At the GGA-PBE level, cubic Ni₂RuGe (nickel ruthenium germanide) (Fm3̄m, #225) shows a D(E) averaged from about 0.2 eV below to about 0.2 eV above EF of 1.314 states/eV per atom and a mean Fermi speed of 1.740 10⁵ m/s.
At the GGA-PBEsol level, tetragonal CePd₂Ge₂ (cerium palladium germanide) (I4/mmm, #139) (at 8 GPa) shows a D(E) averaged from about 0.2 eV below to about 0.2 eV above EF of 1.343 states/eV per atom.
According to DFT-LDA, GeSb2S4 (R-3m) (-0.5% biaxial strain in the (0001) plane) has a D(E) averaged from about 0.2 eV below to about 0.2 eV above EF of 0.371 states/eV per atom, an energy relative to the unstrained structure of 0.410 meV per atom and a mean in-plane stress (negative in compression) of -0.666 GPa.
At the GFN1-xTB (tight binding) level, trigonal ordered NbS₁.₅Se₀.₅ (P3m1, #156) (+2% biaxial strain parallel to (0001), zero out-of-plane strain) shows a D(E) averaged from about 0.2 eV below to about 0.2 eV above EF of 1.553 states/eV per atom, an energy relative to the unstrained structure of 5.476 meV per atom and a mean in-plane stress (negative in compression) of 2.335 GPa.
At the GGA-PBE level, TiW2 (Fmmm) shows a D(E) averaged from about 0.2 eV below to about 0.2 eV above EF of 1.016 states/eV per atom, a mean Fermi speed of 4.453 10⁵ m/s, a G_VRH of 86.12 GPa, a Young's modulus E in the Hill approximation of 229.2 GPa, a VRH Poisson's ratio of 0.331 and a speed of sound (longitudinal, polycrystalline) of 4.898 km s⁻¹.
At the revTPSS level, tetragonal AuF (gold fluoride) (I4/mmm, #139) shows a D(E) averaged from about 0.2 eV below to about 0.2 eV above EF of 0.998 states/eV per atom and a mean Fermi speed of 1.999 10⁵ m/s.
According to RPBE, diamond-cubic Sn (+0.5% (111) biaxial strain) has a D(E) averaged from about 0.2 eV below to about 0.2 eV above EF of 0.042 states/eV per atom.
According to DFT-LDA, orthorhombic FePtB (iron platinum boride) (Ima2, #46) has a D(E) averaged from about 0.2 eV below to about 0.2 eV above EF of 0.780 states/eV per atom, a spin polarization near EF of -45.65 % and a largest single-site spin moment (m_max) of 2.056 μ_B.
At the r²SCAN level, trigonal C1 Pt1 Sn1 V1 (P3m1, #156) (at 12 GPa) shows a D(E) averaged from about 0.2 eV below to about 0.2 eV above EF of 0.521 states/eV per atom.
At the GGA-PBE level, monoclinic Pt-Pd compound Pt₄Pd (C2/m, #12) shows a D(E) averaged from about 0.2 eV below to about 0.2 eV above EF of 1.812 states/eV per atom.
According to rSCAN, TiNi (P-6m2) (at 7.5 GPa) has a D(E) averaged from about 0.2 eV below to about 0.2 eV above EF of 1.188 states/eV per atom and a mean Fermi speed of 2.491 10⁵ m/s.
At the revPBE level, cubic PtGe (platinum germanide) (F4̄3m, #216) shows a D(E) averaged from about 0.2 eV below to about 0.2 eV above EF of 0.447 states/eV per atom and a mean Fermi speed of 9.053 10⁵ m/s.
According to GGA-PBEsol, monoclinic Ru-Rh-Co compound RuRh₃Co₂ (C2/m, #12) (+2.4% biaxial strain parallel to (001), zero out-of-plane strain) has a D(E) averaged from about 0.2 eV below to about 0.2 eV above EF of 1.504 states/eV per atom, a spin polarization near EF of -4.17 %, a largest single-site spin moment (m_max) of 1.426 μ_B and a mean in-plane stress (negative in compression) of 13.66 GPa.
According to r²SCAN, Ag2CuIn (P-6m2) (at 4 GPa) (remark: doubtful) has a D(E) averaged from about 0.2 eV below to about 0.2 eV above EF of 0.222 states/eV per atom.
According to DFT-LDA, KCrF3 (Pm-3m) (at 4 GPa) has a D(E) averaged from about 0.2 eV below to about 0.2 eV above EF of 0.174 states/eV per atom, a spin polarization near EF of 100 % and a largest single-site spin moment (m_max) of 3.712 μ_B. Experiment gives KCrF3 (C2/m) an ordered moment of 3.34 μB (for Cr, at 10 K, by neutron diffraction, on a polycrystal).
At the GGA-PBEsol level, Ir7Pt (Cmmm) (-2.4% biaxial strain in the (010) plane) shows a D(E) averaged from about 0.2 eV below to about 0.2 eV above EF of 0.925 states/eV per atom, an energy relative to the unstrained structure of 35.24 meV per atom and a mean in-plane stress (negative in compression) of -17.53 GPa.
At the GGA-PBEsol level, orthorhombic Fe₂Ni₂O (iron nickel oxide) (Cmmm, #65) (under uniaxial strain of -1.5% in the [001] direction) shows a D(E) averaged from about 0.2 eV below to about 0.2 eV above EF of 0.674 states/eV per atom, a spin polarization near EF of -46.52 %, a largest single-site spin moment (m_max) of 2.876 μ_B, an energy relative to the unstrained structure of 1.792 meV per atom and a σ (uniaxial, tension positive) of -3.571 GPa.
According to GGA-PBEsol, Mn2Co5Pt3 (P3m1) (remark: doubtful) has a D(E) averaged from about 0.2 eV below to about 0.2 eV above EF of 1.115 states/eV per atom, a spin polarization near EF of -13.10 % and a largest single-site spin moment (m_max) of 1.763 μ_B.
According to GGA-PBE, tetragonal Zr-Al compound ZrAl₈ (I4/mmm, #139) has a D(E) averaged from about 0.2 eV below to about 0.2 eV above EF of 0.512 states/eV per atom.
According to DFT-LDA, monoclinic Na-Zn-Cd compound Na₆ZnCd₂ (C2/m, #12) has a D(E) averaged from about 0.2 eV below to about 0.2 eV above EF of 0.463 states/eV per atom.
According to BLYP, cubic Ti-W compound Ti₅W₃ (Im3̄m, #229) has a D(E) averaged from about 0.2 eV below to about 0.2 eV above EF of 1.671 states/eV per atom.
At the GGA-PBE level, MnNiP (P-62m) (-1.6% biaxial strain in the (0001) plane) shows a D(E) averaged from about 0.2 eV below to about 0.2 eV above EF of 0.559 states/eV per atom, a spin polarization near EF of -53.92 %, a largest single-site spin moment (m_max) of 2.258 μ_B, an energy relative to the unstrained structure of 5.543 meV per atom and a mean in-plane stress (negative in compression) of -5.193 GPa.
At the rev-vdW-DF2 level, tetragonal Bi2 Ga2 In1 P1 (I4̄m2, #119) (+3% biaxial strain parallel to (001), zero out-of-plane strain) shows a D(E) averaged from about 0.2 eV below to about 0.2 eV above EF of 0.174 states/eV per atom.
According to GGA-PBEsol, orthorhombic ordered TiSi₀.₅Ge₀.₅ (Pmmm, #47) (applied [010]–[001] shear of +1.5%) has a D(E) averaged from about 0.2 eV below to about 0.2 eV above EF of 0.574 states/eV per atom, an energy relative to the unstrained structure of -0.327 meV per atom and a shear stress τ of -0.406 GPa.